DFT results

formula, space group, case, theory, result, observed
rhombohedral LiBiTi2O6, "R3, No. 146", +1% biaxial strain in the (0001) plane, r2SCAN meta-GGA, unit cell dimension a 5.437 angstrom; lattice parameter c 13.62 angstrom; calculated density 5.823 g/cm³; mean nearest-neighbour distance 1.932 angstrom; d_min(Bi–first shell) 2.307 angstrom; longest center-to-vertex distance in the Bi coordination polyhedron 2.434 angstrom, -
rhombohedral Mg2CdZnO4, "R-3m, No. 166", -, GGA-PBEsol, unit cell dimension a 3.072 angstrom; lattice parameter c 30.38 angstrom; calculated density 5.825 g/cm³; mean nearest-neighbour distance 2.149 angstrom, -
orthorhombic Sr2RhO2S2, "Imm2, No. 44", +2% biaxial strain in the (001) plane, GGA-PBE, unit cell dimension a 4.099 angstrom; b lattice parameter 4.632 angstrom; lattice parameter c 14.16 angstrom; calculated density 4.623 g/cm³; mean nearest-neighbour distance 2.292 angstrom; d_min(Sr–first shell) 2.372 angstrom, -
La2BiSb3, Aem2, -, GGA-PBEsol, unit cell dimension a 17.98 angstrom; b lattice parameter 6.383 angstrom; lattice parameter c 6.270 angstrom; calculated density 7.866 g/cm³; mean nearest-neighbour distance 3.098 angstrom; d_min(La–first shell) 3.218 angstrom, -
tetragonal MoTiTe4, "P4/mmm, No. 123", +1.5% biaxial strain in the (001) plane, GGA-PBEsol, unit cell dimension a 4.809 angstrom; lattice parameter c 6.542 angstrom; calculated density 7.180 g/cm³; mean nearest-neighbour distance 2.898 angstrom; d_min(Ti–first shell) 2.923 angstrom; longest center-to-vertex distance in the Ti coordination polyhedron 2.923 angstrom, -
trigonal Zr2SSe2Te, "P3m1, No. 156", +2% uniaxial strain along [1-100], PBE+D3(BJ), unit cell dimension a 3.729 angstrom; lattice parameter c 25.13 angstrom; calculated density 5.564 g/cm³; mean nearest-neighbour distance 2.691 angstrom; d_min(Te–first shell) 2.915 angstrom; longest center-to-vertex distance in the Te coordination polyhedron 2.941 angstrom, -
trigonal Hf2SnO6, "P-3m1, No. 164", at 10 GPa, GGA-PBEsol, unit cell dimension a 3.490 angstrom; lattice parameter c 8.798 angstrom; calculated density 10.23 g/cm³; mean nearest-neighbour distance 2.148 angstrom; d_min(Sn–first shell) 2.153 angstrom; longest center-to-vertex distance in the Sn coordination polyhedron 2.215 angstrom, -
tetragonal Si5C3Ge2, "I-4m2, No. 119", at 1.5 GPa, GGA-PBE, unit cell dimension a 3.357 angstrom; lattice parameter c 24.82 angstrom; calculated density 3.819 g/cm³; mean nearest-neighbour distance 2.056 angstrom; d_min(C–first shell) 1.953 angstrom; longest center-to-vertex distance in the C coordination polyhedron 1.965 angstrom, -
monoclinic SnGeSi2O8, "Pm, No. 6", -, GGA-PBEsol, unit cell dimension a 4.363 angstrom; b lattice parameter 2.870 angstrom; lattice parameter c 8.894 angstrom; calculated density 5.599 g/cm³; mean nearest-neighbour distance 1.835 angstrom; cell angle beta (conventional cell) 90.09 deg, -
buetschliite-type K2MnSe2O6, -, -, PBE+U, unit cell dimension a 5.710 angstrom; lattice parameter c 19.06 angstrom, "a = 5.615, c = 18.667 Å (diffraction)"
high-temperature hexagonal cesium copper trichloride, -, -, GGA-PBE, unit cell dimension a 7.335 angstrom; lattice parameter c 6.047 angstrom; calculated density 3.569 g/cm³; mean nearest-neighbour distance 2.704 angstrom, "a = 7.245, c = 6.15 Å (α, hexagonal perovskite, 466 K)"
orthorhombic ordered SnS0.5Se0.5, "Pmm2, No. 25", -, GGA-PBE, unit cell dimension a 4.197 angstrom; b lattice parameter 5.966 angstrom; lattice parameter c 4.297 angstrom; calculated density 5.378 g/cm³; mean nearest-neighbour distance 2.855 angstrom; d_min(Sn–first shell) 2.776 angstrom, -
Ca7NiIr2O12, R32, -, PBE+U, unit cell dimension a 9.328 angstrom; lattice parameter c 11.14 angstrom, -
cubic perovskite calcium titanate, -, at 16 GPa, r2SCAN meta-GGA, unit cell dimension a 3.768 angstrom; calculated density 4.219 g/cm³; mean nearest-neighbour distance 2.040 angstrom; d_min(Ti–first shell) 1.884 angstrom; longest center-to-vertex distance in the Ti coordination polyhedron 1.884 angstrom; volume change -6.847 %, "CaTiO3 (Pnma) at ambient pressure: density = 4 g/cm³; CaTiO3 (cubic perovskite, Pm-3m) at ambient pressure: a = 3.897 Å"
monoclinic PdCoSi2, "P2_1/m, No. 11", +0.75% uniaxial strain along [100], GGA-PBE, unit cell dimension a 5.452 angstrom; b lattice parameter 3.270 angstrom; lattice parameter c 6.001 angstrom; calculated density 6.878 g/cm³; mean nearest-neighbour distance 2.329 angstrom; d_min(Si–first shell) 2.272 angstrom, -
α-magnesium bismuthide, "P-3m1, No. 164", -, GGA-PBEsol, unit cell dimension a 4.657 angstrom; lattice parameter c 7.332 angstrom; calculated density 5.919 g/cm³; mean nearest-neighbour distance 2.954 angstrom, "a = 4.675, c = 7.416 Å (La2O3 type, low-temperature alpha form), density = 5.945 g/cm³ (298 K)"